Simulation summary

crystal	space group	system	measured	theory	cell volume per atom [Å³ per atom]
Ta-Ag-Au compound Ta3AgAu	Cm	-	-	PET-OMAD-S (machine-learned potential)	17.2
platinum palladium selenide (Pt2PdSe6)	P-31m	P-31m order with 67% unlike pairs	-	r2SCAN+D3(BJ)	20.3
strontium ruthenium cobalt oxide (SrRuCoO6)	P312	-	-	MACE-MPA-0 (machine-learned potential)	13.4
cadmium platinum fluoride (CdPtF6)	P-31c	-	CdPtF6 (R-3): volume = 13.82 Å³/atom (diffraction)	r2SCAN	13.7
Sc8Pt4Cu2ZnCd	P2/m	-2.4% biaxial strain in the (001) plane	-	r2SCAN	17.6
Hg-Pt-Pd compound HgPt5Pd2	I4/mmm	-	-	HSE06	15.6
dibismuth tritelluride	R-3m	at 2 GPa	Bi2Te3 (R-3m) at ambient pressure: volume = 33.87 Å³/atom (diffraction)	PBEsol	31.1
Ti4VIn3	I4/mmm	+1% uniaxial strain along [100]	-	r2SCAN+SOC	17.9
BaSrNH	Cm	-	-	r2SCAN	21.3
Ta-Co compound Ta7Co6	R-3m	-0.5% biaxial strain in the (0001) plane	-	SevenNet-l3i5 (machine-learned potential)	14.4
sodium fluoride (NaF5)	I4_1/amd	at 20 GPa	-	SG4	9.9
PN2F5	Immm	-	-	PET-MAD-S 1.6+D3(BJ) (machine-learned potential)	14.3
α-nitrogen (N)	-	-	-	vdW-DF	20.4
rubidium magnesium tin silicide (Rb4Mg2SnSi)	Amm2	-	-	WC	39.5
Hf2Sn2C3O	R-3m	at 15 GPa	-	PBEsol	12.1
wurtzite zinc monoxide	-	+1.2% biaxial strain in the (10-10) plane	unstrained ZnO (P63mc): volume = 11.90 Å³/atom (298 K, diffraction)	Tersoff (force field)	11.9